DFT results

Formula; Space group; Theory; Remark; Hole conductivity effective mass (directional harmonic mean) [mₑ]; experiment
B2AsP; Pmc21; GFN1-xTB (tight binding); -; 0.277; -
2H delafossite cuprous aluminate; -; DFT-PBEsol; doubtful; 4.877; CuAlO2 (delafossite 3R, R-3m): hole mass = 0.9 m_e (single crystal, in the basal plane, 300 K, ARPES)